DFT results

- rhombohedral F3O4Pb3V [R3]: PBE+U formation enthalpy -2.28 eV/atom
- rhombohedral ordered Sn0.4Ge0.6Se0.6Te0.4 [R3m]: PBE formation enthalpy -0.30 eV/atom
- tetragonal O2PtZn [P4/nmm]: PBE (remark: doubtful: it includes the strain energy of another functional's geometry) formation enthalpy -0.48 eV/atom
- orthorhombic ordered In0.75Ga0.25Te0.5Se0.5 [F222]: PBEsol formation enthalpy -0.28 eV/atom
- cubic Ag2Co [Fm-3m]: r2SCAN (remark: doubtful: it includes the strain energy of another functional's geometry) formation enthalpy 0.59 eV/atom
- rhombohedral PbPd5Sn [R3m]: PBEsol (remark: doubtful: it includes the strain energy of another functional's geometry) formation enthalpy -0.18 eV/atom
- monoclinic ordered In0.125Ga0.625Al0.25N [Cm]: PET-MAD-S 1.6 (machine-learned potential) formation enthalpy -0.82 eV/atom
- cubic YZn2 [Fd-3m]: MACE-MPA-0 (machine-learned potential) formation enthalpy -0.35 eV/atom [measured: YZn2 (Imma): formation enthalpy = -143.8 kJ/mol (powder, 298 K, zinc vapour pressure by dew point)]
- rhombohedral ordered Sn0.2Ge0.8Se0.2Te0.8 [R3m]: MACE-MPA-0 (machine-learned potential) (remark: doubtful: it includes the strain energy of another functional's geometry) formation enthalpy -0.17 eV/atom
- orthorhombic CdPbSSe [Pmm2]: r2SCAN (remark: doubtful: it includes the strain energy of another functional's geometry) formation enthalpy -0.60 eV/atom
- L10 iron platinum: PW91 (remark: doubtful: it includes the strain energy of another functional's geometry) formation enthalpy -0.20 eV/atom [measured: formation enthalpy = -45.9 kJ/mol (give or take 0.02)]
- rhombohedral S3Sb10 [R-3m]: r²SCAN+rVV10 (remark: doubtful: it includes the strain energy of another functional's geometry) formation enthalpy -0.08 eV/atom